formula; symmetry; case; experiment; theory; remark; result
SiGe; R3m; -; -; PET-MAD-S 1.6 (machine-learned potential); -; frequency of the lowest Γ-point optical mode (negative values denote imaginary frequencies) 98.74 cm^-1
InAlSb2; Cm; +1.5% biaxial strain parallel to (010); -; optB88-vdW; doubtful: the gap is so narrow that the bands may be inverted; electron band mass 0.03 mₑ
LiCo6P4; P-6m2; -2% biaxial strain parallel to (11-20); -; PET-OMAD-S (machine-learned potential); -; "energy difference ΔE with respect to the unstrained lattice 10.41 meV/atom; average in-plane normal stress (+ tensile, − compressive) -7.961 GPa"
NbMo3S7Se; P3m1; under biaxial strain of +1% in the (0001) plane, other dimensions fixed; -; GFN1-xTB (tight binding); doubtful: it relaxed to a cell whose proportions differ from the given one's by over 8%; "N(E) within ~0.4 eV of EF 0.263 states/eV per atom; energy difference ΔE with respect to the unstrained lattice 2.023 meV/atom; average in-plane normal stress (+ tensile, − compressive) 1.688 GPa"
Ga2AsBi; P-4m2; with the lattice vectors of In2AsBi; -; GGA-PBEsol; -; calculated E_gap 0.0 eV
Al4NPAs2; R3m; -; -; MACE-MPA-0 (machine-learned potential); -; bulk modulus B 86 GPa
HfZrO4; P2_1; -1.2% biaxial strain parallel to (001); -; HSE06@PBE; -; calculated Eg^dir 6.229 eV
B3 AlSb; -; -; volume 28.86 Å³/atom (diffraction); PET-OMat-S (machine-learned potential); -; V/N 30 Å3/atom